Computed values

With DFT-PBE, we obtain for Pb3Ge2Se5 [R-3m, no. 166] (under 2 GPa pressure) a mean atomic volume of 26.1 Å3/atom.

Calculations on Zr5CN4 [I4/m, no. 87] with DFT (LDA) yield a mean atomic volume of 11.8 Å3/atom.

With GFN1-xTB (tight binding), we obtain for wurtzite aluminum arsenide [P6_3mc, no. 186] a mean atomic volume of 21.7 Å3/atom. Experiment gives AlAs (F-43m) a volume of 22.67 Å³/atom (diffraction).

With DFT-PBEsol, we obtain for ordered Ga0.25Al0.75N [Cm, no. 8] a mean atomic volume of 10.7 Å3/atom.

With rSCAN, we obtain for ZnSiN2 (zinc silicon nitride) [P3m1, no. 156] a mean atomic volume of 10.4 Å3/atom.

Calculations on Al2Ru [I4/mmm, no. 139] (under 15 GPa pressure) with DFT (LDA) yield a mean atomic volume of 12.5 Å3/atom.

With DFT-PBEsol, we obtain for α-iron (under biaxial strain of +1.5% in the (111) plane) a mean atomic volume of 11.0 Å3/atom. When unstrained Fe (Im-3m) is measured, the volume is 11.76 Å³/atom (298 K, diffraction).

With SevenNet-l3i5 (machine-learned potential), we obtain for Nb4Hf4CN7 [Amm2] (at 5 GPa) a mean atomic volume of 11.2 Å3/atom.

With BLYP, we obtain for C16 NiZr2 [I4/mcm, no. 140] (under biaxial strain of -1.6% in the (001) plane) a mean atomic volume of 18.9 Å3/atom. Experiment gives unstrained NiZr2 (I4/mcm) a volume of 18.47 Å³/atom (diffraction).

Calculations on ScGaN2 [P3m1] with SevenNet-l3i5 (machine-learned potential) yield a mean atomic volume of 13.2 Å3/atom.

Calculations on In2Mn6CN [P4/mmm, no. 123] (under biaxial strain of -1% in the (001) plane) with PET-OMat-S (machine-learned potential) yield a mean atomic volume of 12.0 Å3/atom.

Calculations on Sc4InN5 [R-3m] with MACE-MPA-0 (machine-learned potential) yield a mean atomic volume of 11.8 Å3/atom.